Calculated properties

RPBE gives AuIn2 in Fm-3m (+3% biaxial strain in the (111) plane) (remark: without LO-TO splitting) a top zone-centre optical mode of 108 cm-1.

GGA-PBEsol predicts that TaAl3 in P4/mmm, tetragonal (remark: without LO-TO splitting) has a top zone-centre optical mode of 295 cm-1.

Experimentally, LiI (Fm-3m) has a highest zone-centre phonon of 144 cm⁻¹ (film, far-infrared transmission). GGA-PBEsol predicts that LiI in P63mc, hexagonal (remark: without LO-TO splitting) has a top zone-centre optical mode of 313 cm-1.

Experiment gives SnO2 (P42/mnm) a highest zone-centre phonon of 776 cm⁻¹ (rutile, single crystal, B2g, Raman). GGA-PBEsol predicts that rutile SnO2 in P42/mnm, tetragonal (remark: without LO-TO splitting) has a top zone-centre optical mode of 733 cm-1.

LDA gives rock-salt ZrN (remark: without LO-TO splitting) a top zone-centre optical mode of 514 cm-1.

GGA-PBEsol gives TaMoN in R3m, rhombohedral (remark: without LO-TO splitting) a top zone-centre optical mode of 630 cm-1.

GGA-PBEsol predicts that HfAu2Sn in Fm-3m, cubic (remark: without LO-TO splitting) has a top zone-centre optical mode of 113 cm-1.

Experiment gives Al4C3 (R-3m) at ambient pressure a highest zone-centre phonon of 864.4 cm⁻¹ (powder, Raman). GGA-PBEsol predicts that rhombohedral Al4C3 (under an applied pressure of 8 GPa) (remark: without LO-TO splitting) has a top zone-centre optical mode of 902 cm-1.